Simulation summary

Within PW91, tetragonal SrNbO2S (P4/mmm) is found to have a calculated band gap of 0.0 eV.
orthorhombic Ag3Zn3Ga2 (Pmm2) was studied in PET-OMat-S (machine-learned potential), where its bulk modulus equals 71 GPa.
α-Si3N4 (P31c) was studied in PBE+D3, where its hole mass (harmonic mean over directions) equals 1.399 m_e.
An atomically thin sheet of Y2Se2Te was studied in hybrid DFT (HSE06) (remark: doubtful), where its ionization potential equals 6.2 eV.
Within DFT-PBEsol, tetragonal ScSi2NbO8 (I-4m2) (+3.6% (001) biaxial strain) is found to have a calculated smallest direct gap of 2.854 eV.
Mg6CdZnO8 (C2/m) was studied in MACE-MPA-0 (machine-learned potential) (remark: without LO-TO splitting), where its highest zone-center phonon frequency equals 577 cm⁻¹.
Within DFT-PBEsol, 3R-copper indium oxide (remark: doubtful) is found to have a mean distance from the Cu site to its 2 nearest neighbours of 1.824 Å.
HgMn2O4 (C2/c) was studied in DFT-PBE, where its formation energy equals -1.3 eV per atom.
Within MACE-MPA-0 (machine-learned potential), hexagonal tantalum arsenide (P63mc) is found to have a volume of 19 Å³ per atom.
Within DFT-PBE, Sr2OI2 (Ibam) (+0.5% biaxial strain in the (100) plane) is found to have a volume of 33 Å³ per atom. As measured, unstrained Sr2OI2 (Ibam) has a volume of 31.09 Å³/atom (173 K, diffraction).
Within DFT-PBEsol, YNbO4 (P2/c) (+2.4% biaxial strain in the (001) plane) is found to have an energy relative to the unstrained cell of 10.95 meV/atom and a mean in-plane stress, positive in tension of 5.927 GPa.
trigonal ordered Ga0.5Al0.5Sb (P3m1) was studied in DFT (r2SCAN), where its calculated smallest direct gap equals 0.769 eV.
Within PET-OMAD-S (machine-learned potential), trigonal HfTi2TaN4 (P3m1) ([0001], [1-100] shear strain component = +1.8%) is found to have an energy relative to the unstrained cell of 1.248 meV/atom and a shear stress of 2.139 GPa.
tetragonal Sr3GaNbO7 (I4mm) (+2% (001) biaxial strain) was studied in MACE-MPA-0 (machine-learned potential), where its volume equals 14 Å³ per atom.
hexagonal indium monosulfide (P63/mmc) was studied in PBE+D3(BJ), where its density equals 4.621 g/cm³, its mean distance to the nearest neighbour equals 2.533 Å, its lattice constant a equals 3.881 Å, its lattice constant c equals 16.18 Å and its mean distance from the S site to its 3 nearest neighbours equals 2.533 Å. Experimentally, InS (orthorhombic, Pnnm) has a density of 5.2 g/cm³ (298 K).
Within r²SCAN+D3(BJ), tetragonal strontium magnesium molybdate (+2.4% uniaxial deformation along [100]) is found to have an energy relative to the unstrained cell of 4.594 meV/atom and a uniaxial stress, positive in tension of 4.980 GPa.
Within DFT (r2SCAN), trigonal cesium scandium molybdate (P-3m1) (-0.5% uniaxial deformation along [1-100]) is found to have a calculated band gap of 4.1 eV.
Within SevenNet-l3i5 (machine-learned potential), CaCu2ZrSn2 (R3m) is found to have a lowest optical phonon at the zone centre (negative if imaginary) of 81.79 cm⁻¹.
Within DFT-PBE, hexagonal CaPt2Al9 (P6/mmm) (-1% (0001) biaxial strain) is found to have a strain normal to the (0001) plane of 0.933 %.
Within GFN1-xTB (tight binding), Ge5Si7 (Cm) (-1% biaxial strain in the (001) plane) is found to have a volume of 23 Å³ per atom.
monoclinic TiGeSi (C2/c) (+1.5% uniaxial deformation along [100]) was studied in DFT (r2SCAN), where its calculated band gap equals 0.0 eV.
Within DFT-PBE, TiYLu2O6 (R32) is found to have a hole mass (harmonic mean over directions) of 1.949 m_e and a largest spin moment on one atom of 0.986 μB.
Within PET-OMAD-S (machine-learned potential), hexagonal TlCN2 (P63/mmc) is found to have a formation energy of 0.4 eV per atom.
Within hybrid DFT (HSE06), monoclinic ordered Zr0.5Ti0.5O2 (P2/c) (+2% biaxial strain parallel to (010), zero out-of-plane strain) (remark: doubtful: it includes the strain energy of another functional's geometry) is found to have an energy relative to the unstrained cell of 14.23 meV/atom.
rhombohedral TiSiC2 (R3m) (-0.75% (0001) biaxial strain) was studied in DFT-PBEsol, where its energy relative to the unstrained cell equals 1.727 meV/atom and its mean in-plane stress, positive in tension equals -3.136 GPa.
An atomically thin sheet of tungsten disulphide was studied in GFN1-xTB (tight binding) (remark: without LO-TO splitting), where its highest zone-center phonon frequency equals 450 cm⁻¹.
Within MACE-MPA-0 (machine-learned potential), Zn2CdSnO4 (P4mm) is found to have a formation energy of -1.1 eV per atom.
Within DFT-PBE, C15 YIr2 (Fd-3m) (+1% biaxial strain in the (001) plane) is found to have a calculated band gap of 0.0 eV. When unstrained YIr2 (Fd-3m) is measured, the band gap is 0 eV (a metal, no gap).
An atomically thin sheet of MgSiS3 was studied in r²SCAN+SOC (remark: doubtful), where its work function equals 7.2 eV.
Within SevenNet-0 (machine-learned potential), tetragonal IrPdGe (P4/nmm) (remark: without LO-TO splitting) is found to have a highest zone-center phonon frequency of 243 cm⁻¹.
Within DFT-PBE, orthorhombic Ca2ScTaO6 (Pmm2) (remark: doubtful) is found to have a mean electron effective mass of 0.93 electron masses.
Within DFT-PBEsol, tetragonal CuMnSb (I-4m2) (-2% uniaxial deformation along [001]) is found to have a density of states within about 0.4 eV of the Fermi level of 0.404 states/eV per atom, a largest spin moment on one atom of 3.819 μB, an energy relative to the unstrained cell of 1.682 meV/atom and a uniaxial stress, positive in tension of -1.643 GPa. When unstrained CuMnSb (cubic half-Heusler, F-43m) is measured, the ordered moment is 3.95 μB (for Mn).